Computed values

WPt2 [Immm], +2% biaxial strain in the (001) plane | r²SCAN+D3(BJ)-ATM | volume: 16 Å³ per atom
AgLiO₄Sr₂ [P4/mmm, No. 123] | DFT (r2SCAN) | volume: 14 Å³ per atom
MoNZr [P4/nmm, No. 129], at 4 GPa | MACE-MPA-0 (machine-learned potential) | volume: 13 Å³ per atom
Ag₂AlF₅ [Immm, No. 71] | DFT (r2SCAN) | volume: 13 Å³ per atom
SiGe [P4322], +1.2% uniaxial strain along [001] | PET-OMAD-S (machine-learned potential) | volume: 21 Å³ per atom
BRe [Pnma, No. 62] | hybrid DFT (HSE06) | volume: 10 Å³ per atom
Cd₃Te₇Zn₄ [R3m, No. 160] | hybrid DFT (HSE06) | volume: 32 Å³ per atom
ordered InP₀.₂₅As₀.₂₅Sb₀.₅ [R3m, No. 160] | r²SCANh+SOC | volume: 31 Å³ per atom
CoSnSi [F-43m] | DFT (r2SCAN) | volume: 16 Å³ per atom
2H-SnS2 [P-3m1], +1.6% biaxial strain in the (10-10) plane | CHGNet 0.3.0+D3(BJ) (machine-learned potential) | volume: 23 Å³ per atom
C54 Si₂Ti [Fddd, No. 70] | MS-PBEl | volume: 14 Å³ per atom [observed: volume = 14.14 Å³/atom (diffraction)]
GeO₈Si₂Ti [Immm, No. 71] | MACE-MPA-0 (machine-learned potential) | volume: 9 Å³ per atom
Al₃Ca₃In₂Zn [P6̄2m, No. 189] | DFT (r2SCAN) | volume: 23 Å³ per atom
ordered Cs₀.₅Rb₀.₅LiZnO₂ [C222, No. 21], -1% [001] uniaxial strain | r²SCAN+D3(BJ)-ATM | volume: 14 Å³ per atom
TeZr [P4/nmm, No. 129], +2.4% (001) biaxial strain | HSE06+D3(BJ) | volume: 23 Å³ per atom [observed: unstrained TeZr (P-6m2): volume = 23.68 Å³/atom (diffraction)]
SnSe2 [R-3m] | vdW-DF-cx | volume: 27 Å³ per atom [observed: SnSe2 (P-3m1): volume = 25.73 Å³/atom (diffraction)]
Pd3Sn [Pmmn] | hybrid DFT (HSE06) | volume: 16 Å³ per atom [observed: Pd3Sn (Pm-3m): volume = 15.61 Å³/atom (diffraction)]
AgAuBaCa [Amm2, No. 38] | r²SCAN+SOC | volume: 30 Å³ per atom
Ba₂CdO₆Te [R3̄, No. 148], +2.4% (0001) biaxial strain | DFT (r2SCAN) | volume: 15 Å³ per atom
AgGaMgSSe₂ [P1, No. 1] | hybrid DFT (HSE06) | volume: 24 Å³ per atom
AgSe₂Y [C2/m, No. 12], +1% (010) biaxial strain | SevenNet-l3i5 (machine-learned potential) | volume: 27 Å³ per atom
AgCa₁₀Cu [I4/mmm, No. 139], +2.4% (110) biaxial strain | PET-OMat-S (machine-learned potential) | volume: 37 Å³ per atom
AuTiZr [I4mm, No. 107] | r²SCAN+SOC | volume: 19 Å³ per atom
CuNb₂Sb₃ [P4̄m2, No. 115], -1.5% [001] uniaxial strain | DFT (r2SCAN) | volume: 20 Å³ per atom